r²SCAN+D3(BJ) run on C16H28N2S2Zn in C2 finished: average volume per atom = 9.3 Å3/atom
SevenNet-0+D3(BJ) (machine-learned potential) run on C10H3Br2Cl2IN2 in P1, at 1 GPa finished: average volume per atom = 15.3 Å3/atom; vs measured: C10H3Br2Cl2IN2 (P1) at ambient pressure: volume 16.71 Å³/atom (110 K, diffraction)
OFR2 run on zinc-blende Si0.5Ge0.5 finished: average volume per atom = 21.1 Å3/atom
DFT-r2SCAN run on V2Mn3Al in Cmmm (remark: doubtful) finished: average volume per atom = 13.7 Å3/atom